{"formula": "omega-phase titanium", "case": "strained +1.5% in shear between [112̄0] and [0001]", "measured": "unstrained Ti (P63/mmc): resistivity = 39 μΩ cm (polycrystal, 273 K, handbook value)", "xc": "GGA-PBEsol", "room-temperature resistivity [μΩ cm]": 51.5}
{"formula": "hexagonal HfMoN₂", "sg": "#187", "xc": "GGA-PBEsol", "remark": "doubtful", "room-temperature resistivity [μΩ cm]": 136.0}
{"formula": "AlB2-type yttrium diboride", "case": "+1.5% biaxial (101̄0) strain at constant perpendicular cell length", "measured": "unstrained YB2 (P6/mmm): resistivity = 39 μΩ cm (298 K)", "xc": "GGA-PBEsol", "room-temperature resistivity [μΩ cm]": 14.0}
{"formula": "AlCu3", "sg": "Pmmm", "xc": "GGA-PBEsol", "room-temperature resistivity [μΩ cm]": 3.9}